Calculated properties

Task: estimate the N12 result for tetragonal YZnGa3 (I4mm) (remark: doubtful: it includes the strain energy of another functional's geometry).
Answer: formation energy -0.5 eV/atom

Q: What does DFT-HSE06 give for ZrRh (Cmcm)?
A: The volume is 18 Å³/atom.
In the lab, ZrRh (Pm-3m) shows a volume of 17.89 Å³/atom (diffraction).